r2SCAN gives a nanosheet of GeBiSbTe4 (remark: doubtful) an ionization potential (IP) of 4.66 eV.
r²SCAN+D3(BJ)-ATM predicts that WMoS2Se2 (#187) (+0.75% strain applied along the [1-100] axis) has an electron band mass of 0.41 mₑ.
HSE06@PBE gives LiNbS3 (#148) (-1.5% strain applied along the [1-100] axis) a calculated min. direct gap of 2.077 eV.
r2SCAN gives CaGa2 (#194) (under an applied pressure of 1 GPa) a DOS within ~0.2 eV of EF of 0.087 states/eV per atom.
PBE+U predicts that orthorhombic chromium orthovanadate has a mean atomic volume of 12.3 Å3/atom. In the lab, it shows a volume of 11.38 Å³/atom (diffraction).
PBEsol predicts that ordered Ge1.5Si1.5N4 (#9) has a mean atomic volume of 11.5 Å3/atom.
MACE-MPA-0 (machine-learned potential) gives ordered Mg0.5Hg0.5Te5 (#12) a heat of formation of -0.08 eV per atom.
PBEsol predicts that Zr3Zn (#25) has a DOS within ~0.2 eV of EF of 1.031 states/eV per atom.
PBEsol predicts that Sc2AlBN4 (#6) (fixed Ga2AlBN4 cell) (remark: doubtful) has a mh* (harmonic average over directions) of 1.457 mₑ.
PBE+D3(BJ) gives monoclinic InSe (C2/m) a B0 of 33 GPa. Experimentally, InSe (C2/m) has a bulk modulus of 44 GPa (equation-of-state fit).
r2SCAN gives MgFBr (P63/mmc) an electron band mass of 0.39 mₑ.
LDA gives CuAl2-type chromium diantimonide (#140) (alternating spin-up and spin-down (001) planes) (remark: doubtful: it includes the strain energy of another functional's geometry) a ΔE vs. ferromagnetic start of 193.7 meV per Cr atom.
PBEsol gives PdCoGaAl (#99) (under an applied pressure of 8 GPa) a volume change of -3.957 %.
LDA gives lithium aluminum bromide (#65) a mh* (harmonic average over directions) of 0.970 mₑ.
LDA predicts that TiTaCo3Al3 (Pmm2) has a DOS within ~0.2 eV of EF of 0.932 states/eV per atom.
PBE gives ScBi2AlO6 (#146) (remark: doubtful) a mh* (harmonic average over directions) of 1.918 mₑ.
r2SCAN gives SrFeAlO4 (#5) a net spin moment of 0.00 μB per atom.
PBE0 gives Na2FeO3 (#36) (under biaxial strain of +1% in the (001) plane) (remark: doubtful: the step to a band edge, which was taken from another method's bands, may not hold here) a calculated min. direct gap of 2.927 eV.
PBE gives Rb3NaMg4F12 (#229) (under biaxial strain of +2.25% in the (111) plane) an energy difference ΔE with respect to the unstrained lattice of 5.414 meV atom⁻¹ and an average in-plane stress (tensile positive) of 2.888 GPa.
PBE predicts that CaMn2Pb2 (I4/mmm) (spins alternating (001) planes) has a DOS within ~0.4 eV of EF of 0.749 states/eV per atom, a largest atomic spin magnetic moment of 3.632 μB and an energy relative to the FM-initialized state of -24.12 meV per Mn atom.
PBEsol predicts that ordered GaP0.5Sb0.5 (#123) has a heat of formation of 0.10 eV per atom.
LAK gives ordered Si0.5Ge2.5N4 (#6) (under biaxial strain of -0.8% in the (001) plane) a calculated min. direct gap of 3.450 eV.
rev-vdW-DF2 gives ReMo3Te8 (#44) a DOS within ~0.4 eV of EF of 0.240 states/eV per atom.
rev-vdW-DF2 predicts that Mo2STe3 (P3m1) (+2% biaxial strain in the (0001) plane, other dimensions held) has an energy difference ΔE with respect to the unstrained lattice of 9.576 meV atom⁻¹ and an average in-plane stress (tensile positive) of 3.177 GPa.